Computed values

At the GW (G0W0@HSE06) level, zinc-blende AlN (uniaxially strained by -1.5% along [111]) shows a theoretical E$_{g}$ (direct) of 6.486 eV. Experiment gives AlN (F-43m) a smallest direct gap of 5.93 eV (film, spectroscopic ellipsometry).
According to HLE17, SrClBr in R$\bar{3}$m (+1% equibiaxial strain in (11$\bar{2}$0)) has a theoretical E$_{g}$ (direct) of 6.237 eV.
At the GLLB-SC level, PbS₂Se₂Si in C2 shows a theoretical E$_{g}$ (direct) of 1.473 eV.
At the LDA level, Zn$_{4}$S$_{2}$SeTe in R3m shows a theoretical E$_{g}$ (direct) of 0.223 eV.
At the HSE06 level, Ti$_{4}$S$_{7}$Te in R3m shows a theoretical E$_{g}$ (direct) of 0.436 eV, a G$_{VRH}$ of 30.41 GPa, a polycrystalline Young's modulus (Hill) of 75.42 GPa, an elastic stiffness constant C$_{11}$ of 85.40 GPa, an elastic stiffness constant C$_{12}$ of 27.33 GPa and an elastic stiffness constant C$_{13}$ of 26.62 GPa.
According to HSE06, Cd3PBrI2 in Pm (+1.5% uniaxial strain along [010], other dimensions held) has a theoretical E$_{g}$ (direct) of 2.145 eV.
At the BEEF-vdW level, Pb$_{5}$SSe$_{4}$ in I4/mmm shows a theoretical E$_{g}$ (direct) of 0.605 eV.
At the r2SCAN0 level, BaBeSbH in P3m1 shows a theoretical E$_{g}$ (direct) of 3.533 eV.
At the evGW@r2SCAN level, SnSi$_{5}$ in I$\bar{4}$m2 (uniaxially strained by +3% along [001]) shows a theoretical E$_{g}$ (direct) of 1.083 eV.
According to HSE06, SrIn$_{2}$I$_{4}$ in C2/m (at p = 2 GPa) has a theoretical E$_{g}$ (direct) of 2.953 eV.
According to HSE06, HfTiO$_{4}$ in P2$_{1}$/m has a theoretical E$_{g}$ (direct) of 5.346 eV.
At the B1WC level, Cs$_{2}$Cd$_{2}$SPo$_{2}$ in C2/m shows a theoretical E$_{g}$ (direct) of 1.790 eV.
At the r2SCAN+SOC level, In2Al5Sb4As3 in R3m shows a theoretical E$_{g}$ (direct) of 0.545 eV.
At the HSE06 level, GeSi$_{4}$C$_{5}$ in R3m (with the lattice vectors of SnSi$_{4}$C$_{5}$) shows a theoretical E$_{g}$ (direct) of 3.673 eV.
At the EV93 level, CaAlGa$_{3}$O$_{7}$ in P1 (uniaxially strained by -1% along [010]) shows a theoretical E$_{g}$ (direct) of 3.550 eV.
At the DD-r2SCANH level, AgSbSe$_{2}$ in Pnma (with the lattice vectors of AgSbS$_{2}$) shows a theoretical E$_{g}$ (direct) of 1.518 eV.
According to revPBE0, Ag$_{2}$Ga$_{2}$S$_{3}$Te in C2 (-1.5% equibiaxial strain in (010)) has a theoretical E$_{g}$ (direct) of 2.631 eV, a strain-induced change in total energy of 2.224 meV atom⁻¹ and a mean biaxial stress (tension positive) of -0.986 GPa.
According to HSE06, Ga$_{3}$PAs$_{2}$ in I$\bar{4}$m2 (+2.4% equibiaxial strain in (001)) has a theoretical E$_{g}$ (direct) of 1.407 eV.
According to HSE06, Ge2Si in I-4m2 (+4.5% shear strain between [001] and [110]) has a theoretical E$_{g}$ (direct) of 0.884 eV.
According to HLE17, LiNbO3-type ZnTiO$_{3}$ ((0001) biaxial strain, ε$_{∥}$ = +3%, ε$_{⊥}$ = 0) has a theoretical E$_{g}$ (direct) of 3.148 eV. In experiments on unstrained ZnTiO3 (R-3), the band gap is 3.06 eV.
According to GLLB-SC, cadmoselite (CdSe) ((10$\bar{1}$0) biaxial strain, ε$_{∥}$ = +2%, ε$_{⊥}$ = 0) has a theoretical E$_{g}$ (direct) of 1.277 eV. Experiment gives unstrained CdSe (P63mc) a band gap of 1.7 eV (bulk).
At the HSE06 level, GeSi$_{5}$ in I$\bar{4}$m2 (at p = 3 GPa) shows a theoretical E$_{g}$ (direct) of 1.150 eV.
At the rSCAN level, CsMgBr3 in P63/mmc (on the lattice of CsMgI3) shows a theoretical E$_{g}$ (direct) of 4.306 eV.
According to LDA, 2H-MoTe2 in P63/mmc (+2.25% uniaxial strain along [1-100], other dimensions held) has a theoretical E$_{g}$ (direct) of 0.906 eV. Experimentally, MoTe2 (P63/mmc) has a smallest direct gap of 1.06 eV (roughly, as the A exciton's energy, at an unstated temperature, by spectroscopic ellipsometry, on exfoliated multilayer flakes).